AM05 gives cubic zinc sulfide a longitudinal speed of sound in a polycrystal of 5.408 km/s, a transverse speed of sound in a polycrystal of 2.893 km/s and an elastic Debye temperature of 358.0 K. Measurements on it find a longitudinal speed of sound of 5.38 km/s (sphalerite), a transverse speed of sound of 2.56 km/s (sphalerite, mean value for mineral) and a Debye temperature of 315 K (cubic, 300 K).

DFT-PBEsol predicts that ordered InAl0.5Ga0.5O3 (R3, No. 146) has a longitudinal speed of sound in a polycrystal of 6.681 km/s, a transverse speed of sound in a polycrystal of 3.627 km/s and an elastic Debye temperature of 547.6 K.

PET-OMAD-S (machine-learned potential) predicts that ordered AlAs0.25P0.75 (P-43m, No. 215) has a longitudinal speed of sound in a polycrystal of 6.978 km/s, a transverse speed of sound in a polycrystal of 3.858 km/s and an elastic Debye temperature of 463.6 K.

DFT-PBE gives rock-salt indium nitride (Fm-3m, No. 225) (remark: doubtful) a longitudinal speed of sound in a polycrystal of 5.994 km/s, a transverse speed of sound in a polycrystal of 3.450 km/s and an elastic Debye temperature of 480.6 K. Experiment gives InN (P63mc) a Debye temperature of 660 K (calorimetric, fit over narrow temperature range, heat capacity Debye fit).

DFT-r2SCAN predicts that A15 Nb3Si (Pm-3n) has a longitudinal speed of sound in a polycrystal of 6.176 km/s, a transverse speed of sound in a polycrystal of 3.132 km/s and an elastic Debye temperature of 407.8 K. In experiments on Nb3Si (Pm-3n), the Debye temperature is 310 K (A15).

DFT-PBE gives Al6PN2As3 (P31m, No. 157) a longitudinal speed of sound in a polycrystal of 6.735 km/s, a transverse speed of sound in a polycrystal of 3.768 km/s and an elastic Debye temperature of 477.2 K.

SevenNet-l3i5 (machine-learned potential) predicts that DyLaCdZn (F-43m) has a longitudinal speed of sound in a polycrystal of 3.185 km/s, a transverse speed of sound in a polycrystal of 1.541 km/s and an elastic Debye temperature of 172.3 K.

DFT-PBEsol gives HgMnCs2F6 (Fm-3m, No. 225) (remark: doubtful) a longitudinal speed of sound in a polycrystal of 2.275 km/s, a transverse speed of sound in a polycrystal of 1.075 km/s and an elastic Debye temperature of 132.1 K.

DFT-PBEsol gives Sr4SeS3 (Pm-3m) a longitudinal speed of sound in a polycrystal of 4.896 km/s, a transverse speed of sound in a polycrystal of 2.888 km/s and an elastic Debye temperature of 315.6 K.

GFN1-xTB (tight binding) gives gallium phosphide a longitudinal speed of sound in a polycrystal of 5.661 km/s, a transverse speed of sound in a polycrystal of 3.162 km/s and an elastic Debye temperature of 370.9 K. As measured, it has a longitudinal speed of sound of 6.32 km/s (298 K), a transverse speed of sound of 3.75 km/s and a Debye temperature of 444 K (from the low-temperature elastic constants, on a single crystal).

SevenNet-0 (machine-learned potential) gives Al10GaInN6P6 (P1, No. 1) a longitudinal speed of sound in a polycrystal of 6.621 km/s, a transverse speed of sound in a polycrystal of 3.339 km/s and an elastic Debye temperature of 447.2 K.

DFT-PBEsol gives Mo6AlPt (Pm-3) a longitudinal speed of sound in a polycrystal of 6.328 km/s, a transverse speed of sound in a polycrystal of 3.430 km/s and an elastic Debye temperature of 461.0 K.

DFT-r2SCAN predicts that Cu2O (Pn-3m) has a longitudinal speed of sound in a polycrystal of 4.697 km/s, a transverse speed of sound in a polycrystal of 1.089 km/s and an elastic Debye temperature of 158.5 K. When it is measured, the longitudinal speed of sound is 4.5 km/s (single crystal) and the Debye temperature is 188 K (cuprite, 298 K).

MACE-MPA-0+D3(BJ) (machine-learned potential) predicts that Al4Ga2P2SbAs3 (P1, No. 1) has a longitudinal speed of sound in a polycrystal of 5.736 km/s, a transverse speed of sound in a polycrystal of 3.016 km/s and an elastic Debye temperature of 354.9 K.

MACE-MPA-0 (machine-learned potential) predicts that GaB5Sb5As (Cm) has a longitudinal speed of sound in a polycrystal of 5.161 km/s, a transverse speed of sound in a polycrystal of 2.679 km/s and an elastic Debye temperature of 332.6 K.

SevenNet-0 (machine-learned potential) predicts that Al5GaP3As3 (P31m) has a longitudinal speed of sound in a polycrystal of 6.133 km/s, a transverse speed of sound in a polycrystal of 3.215 km/s and an elastic Debye temperature of 380.9 K.

DFT-PBEsol gives Cd2ZnMg3Te6 (P31m, No. 157) a longitudinal speed of sound in a polycrystal of 3.470 km/s, a transverse speed of sound in a polycrystal of 1.661 km/s and an elastic Debye temperature of 173.9 K.

vdW-DF-cx gives zinc-blende CdTe (F-43m) a longitudinal speed of sound in a polycrystal of 3.291 km/s, a transverse speed of sound in a polycrystal of 1.437 km/s and an elastic Debye temperature of 148.7 K. When CdTe (F-43m) is measured, the longitudinal speed of sound is 3.4 km/s (zincblende, 300 K), the transverse speed of sound is 1.7 km/s (zincblende, 300 K) and the Debye temperature is 158 K (sphalerite, best fit to thermal property data).

PET-OMAD-S (machine-learned potential) predicts that ordered In0.5Al0.25Ga0.25Sb (I-4, No. 82) has a longitudinal speed of sound in a polycrystal of 3.756 km/s, a transverse speed of sound in a polycrystal of 2.052 km/s and an elastic Debye temperature of 215.6 K.

MACE-MPA-0 (machine-learned potential) gives ordered In0.625Ga0.375P0.5Sb0.5 (Pm, No. 6) a longitudinal speed of sound in a polycrystal of 4.099 km/s, a transverse speed of sound in a polycrystal of 2.149 km/s and an elastic Debye temperature of 233.4 K.

GFN1-xTB (tight binding) predicts that Ga2Al7P3As6 (Cm, No. 8) has a longitudinal speed of sound in a polycrystal of 5.429 km/s, a transverse speed of sound in a polycrystal of 2.887 km/s and an elastic Debye temperature of 343.7 K.

SevenNet-l3i5 (machine-learned potential) gives fcc calcium a longitudinal speed of sound in a polycrystal of 3.973 km/s, a transverse speed of sound in a polycrystal of 2.137 km/s and an elastic Debye temperature of 203.9 K. In the lab, it shows a longitudinal speed of sound of 4180 m/s (α (Cu type, fcc)), a transverse speed of sound of 2210 m/s (fcc (A1), 348 K) and a Debye temperature of 230 K (fcc, 298 K, calorimetric).

r2SCAN+rVV10 gives rock-salt PbTe (Fm-3m) a longitudinal speed of sound in a polycrystal of 3.160 km/s, a transverse speed of sound in a polycrystal of 1.831 km/s and an elastic Debye temperature of 186.4 K. In the lab, PbTe (Fm-3m) shows a longitudinal speed of sound of 2900 m/s (NaCl type), a transverse speed of sound of 1600 m/s (NaCl type) and a Debye temperature of 176.7 K (rock salt, 0 K, from elastic constants, ultrasonic wave velocity).

DFT-PBE predicts that NbLi3TeS3 (R3m, No. 160) has a longitudinal speed of sound in a polycrystal of 2.812 km/s, a transverse speed of sound in a polycrystal of 1.623 km/s and an elastic Debye temperature of 172.2 K.